First-principles data

Formula & Symmetry & Functional & Remark & Result & lab value \\
\hline
LiZnP & F-43m & DFT (PBEsol) & - & lattice constant a 5.669 Å & a = 5.78 Å (antifluorite type) \\
geikielite (magnesium titanate) & #148 & DFT (r2SCAN) & - & bulk modulus 179 GPa & bulk modulus = 161 GPa (single crystal, high-pressure single-crystal X-ray diffraction) \\
ZrSiS (zirconium silicon sulfide) & #129 & r²SCAN, Reuss's bound at 300 K & - & bulk modulus 126 GPa & bulk modulus = 141 GPa (tetragonal PbFCl-type, high-pressure synchrotron XRD) \\
1T-titanium disulfide & #164 & B3LYP & it relaxed far from the starting structure & lattice constant a 3.473 Å; length of lattice vector c 10.315 Å & a = 3.408, c = 5.699 Å (hexagonal layered, powder) \\
pyrite-type NiSe2 & Pa-3 & PBE+D3 & D3 may have made this false & net magnetization 0.00 μB/atom & - \\
Pd$_2$Si (palladium silicide) & #189 & vdW-DF3-opt2 & - & cell volume per atom 14.2 Å³ per atom & volume = 13.94 Å³/atom (diffraction) \\
ZnWO4 & P2/c & r²SCANh & the highest of several in any direction & LO phonon frequency at Γ 919 1/cm & - \\
Ag8 S6 Si1 & #33 & rVV10 & it relaxed far from the starting structure & lattice constant a 15.301 Å; lattice constant b 7.529 Å; length of lattice vector c 10.683 Å & a = 15.024, b = 7.428, c = 10.533 Å (diffraction, on the paper's own axes) \\